Computed values

| crystal | symmetry | case | experiment | functional | enthalpy of formation [eV per atom] |
|---|---|---|---|---|---|
| CsH2PO4 | P21 | - | CsH2PO4 (P21/m): formation enthalpy -374 kcal/mol (298 K) | r2SCAN+rVV10 | -2.00 |
| AgPbF8 | C2/m | - | - | PBE | -1.28 |
| iron dioxide | I-4 | - | - | r2SCAN+U | -0.94 |
| BaSrOTe | P4/nmm | - | - | r2SCAN+rVV10 | -2.53 |
| N2H8Br4 | I4/mmm | - | - | r2SCAN+rVV10 | -0.50 |
| Bi2HgK4 | R-3m | - | - | PBE | -0.40 |
| CaBi2S4 | R-3m | - | - | r²SCAN | -0.98 |
| indium selenide iodide | P6_3mc | - | - | r2SCAN+rVV10 | -0.63 |
| Mn4Al4C | I4/mmm | - | - | PBE | -0.16 |
| potassium monoferrite | Ama2 | - | KFeO2 (Pbca): formation enthalpy -691 kJ/mol (298 K, thermochemical tables) | r2SCAN+U | -1.77 |
| Al4CuCoTa | P4/mmm | - | - | r²SCAN | -0.35 |
| LaCuSiS4 | I-4 | - | - | r²SCAN | -1.32 |
| Zr3Mn2 | I4/mmm | - | - | r²SCAN | -0.01 |
| TiAlNaO4 | Pm | spin polarization neglected | - | r²SCAN | -2.99 |
| tantalum hemihydride | C222 | - | Ta2H (phase not stated): formation enthalpy -32.6 kJ/mol (single crystal, 298 K) | r²SCAN | -0.15 |
| CeNH | F-43m | - | - | r²SCAN | -1.20 |
| TaBaLiSe4 | I-4 | - | - | r2SCANh | -1.47 |
| AlRu3Tm2 | P6_3/mmc | - | - | r²SCAN | -0.54 |
| W2SeS2Cl | Pmm2 | - | - | r2SCAN+rVV10 | -0.43 |
| Ta4C3Sb2 | P-3m1 | spin polarization neglected | - | r2SCAN+rVV10 | -0.49 |
| Au2Cs3N3 | C2/m | - | - | r²SCAN | -0.27 |
| Lu2O2Te | I4/mmm | - | - | r2SCAN+rVV10 | -3.21 |
| Hg2OI | P2/m | - | - | r2SCAN+D4 | -0.36 |
| AlSrON | I2_12_12_1 | - | - | r2SCAN+rVV10 | -2.17 |